First-principles data

MACE-MPA-0 (machine-learned potential) predicts that SnPbSc2O6 (space group R3) has an elastic constant C44 of 50.73 GPa, a Poisson's ratio (Hill average) of 0.325, a longitudinal speed of sound in a polycrystal of 5.789 km/s, a transverse speed of sound in a polycrystal of 2.951 km/s and an elastic Debye temperature of 413.6 K.
PET-OMat-S (machine-learned potential) gives In2CN (space group R-3m) an elastic constant C44 of 68.78 GPa, a Poisson's ratio (Hill average) of 0.271, a longitudinal speed of sound in a polycrystal of 5.474 km/s, a transverse speed of sound in a polycrystal of 3.069 km/s and an elastic Debye temperature of 426.3 K.
In the lab, SnO2 (P42/mnm) shows a C44 of 103.1 GPa (cassiterite (rutile structure), 298 K). DFT (PBE) gives rutile stannic oxide (started as rutile) an elastic constant C44 of 84.54 GPa.
PET-OMat-S (machine-learned potential) predicts that MoVAs2 (space group P3m1) has an elastic constant C44 of 153.4 GPa, a Poisson's ratio (Hill average) of 0.242, a longitudinal speed of sound in a polycrystal of 6.013 km/s, a transverse speed of sound in a polycrystal of 3.509 km/s and an elastic Debye temperature of 461.5 K.
SevenNet-0 (machine-learned potential) gives AlCoIrNb (space group P4mm) an elastic constant C44 of 62.03 GPa, a Poisson's ratio (Hill average) of 0.428, a longitudinal speed of sound in a polycrystal of 5.579 km/s, a transverse speed of sound in a polycrystal of 1.984 km/s and an elastic Debye temperature of 279.2 K.
In the lab, ZnAu (Pm-3m) shows a C44 of 66.6 GPa (single crystal, 0 K, resonant ultrasound spectroscopy). DFT (PBEsol) predicts that β′-ZnAu has an elastic constant C44 of 58.91 GPa and a Poisson's ratio (Hill average) of 0.433.
PET-OMAD-S+D3(BJ) (machine-learned potential) predicts that Cd2AsBr (space group P3m1) (remark: doubtful: the cell is unstable against strain in DFT) has an elastic constant C44 of 2.61 GPa, a Poisson's ratio (Hill average) of 0.400, a longitudinal speed of sound in a polycrystal of 2.854 km/s, a transverse speed of sound in a polycrystal of 1.168 km/s and an elastic Debye temperature of 127.9 K.
DFT (PBE) predicts that Cd2HgS2Se (space group P3m1) (remark: doubtful) has an elastic constant C44 of 12.80 GPa, a Poisson's ratio (Hill average) of 0.367, a longitudinal speed of sound in a polycrystal of 3.460 km/s, a transverse speed of sound in a polycrystal of 1.586 km/s and an elastic Debye temperature of 176.0 K.